DFT results

α-quartz SiO2 in P3221, (0001) surface, 7.3 Å film
functional: PBEsol
electron affinity (EA): 4.87 eV
observed: SiO2 (amorphous): electron affinity 0.9 eV (300 K, approximate)

zinc-blende GaP(110) surface in F-43m, #216, 11.7 Å thin film
functional: PBE
electron affinity (EA): 4.14 eV
observed: electron affinity 3.74 eV ((110) face, photoemission ionisation energy less the band gap)

In3AlGa2S3Se3, sheet
functional: HSE06@PBE
remark: doubtful
electron affinity (EA): 3.79 eV

Ga1 In2 N3(11-20) surface in P3m1, #156, 6.8 Å thin film
functional: HSE06
electron affinity (EA): 4.34 eV

ferruccite (NaBF4) in Cmcm, (001) surface, 3.5 Å film
functional: PBE
electron affinity (EA): 1.83 eV

CuPt-ordered GaAlAs2(11-20) surface, 4.1 Å thin film
functional: HSEsol
electron affinity (EA): 3.52 eV

hexagonal ZnS(11-20) surface, 7.7 Å thin film
functional: PBE+D3(BJ)
electron affinity (EA): 3.60 eV
observed: ZnS (zincblende, F-43m): electron affinity 3.9 eV

As1 I1 Mg2(11-20) surface in R3m, #160, 4.5 Å thin film
functional: HSE06@PBE
electron affinity (EA): 3.13 eV

As4 Ga5 Sb1(010) surface in Cm, #8, 4.1 Å thin film
functional: PBE
electron affinity (EA): 3.78 eV

Al1 Ga1 In1 Sb3(11-20) surface in P3m1, #156, 8.9 Å thin film
functional: LDA
electron affinity (EA): 4.01 eV

O6 Te1 Tl6(0001) surface in R-3, #148, 11.2 Å thin film
functional: r2SCAN
electron affinity (EA): 2.56 eV

rock-salt SnSe(110) surface, 8.4 Å thin film
functional: PBEsol
electron affinity (EA): 3.93 eV
observed: SnSe (orthorhombic (GeS-type, Pnma)): electron affinity 4.03 eV ((100) face, photoemission plus optical absorption)

Bi2 In1 Sb3 Te9 in Cm, #8, ultrathin sheet, number of layers: 1
functional: PBE+D3(BJ)
remark: doubtful
electron affinity (EA): 4.53 eV

In1 N5 Sc4(010) surface in Immm, #71, 9.1 Å thin film
functional: PBE
electron affinity (EA): 3.15 eV

Bi1 Li2 Nb1 O6(11-20) surface in R-3, #148, 7.8 Å thin film
functional: HSE06@PBE
electron affinity (EA): 5.80 eV

Cl1 Te1 Y1(11-20) surface in P63mc, #186, 8.5 Å thin film
functional: rSCAN
electron affinity (EA): 3.48 eV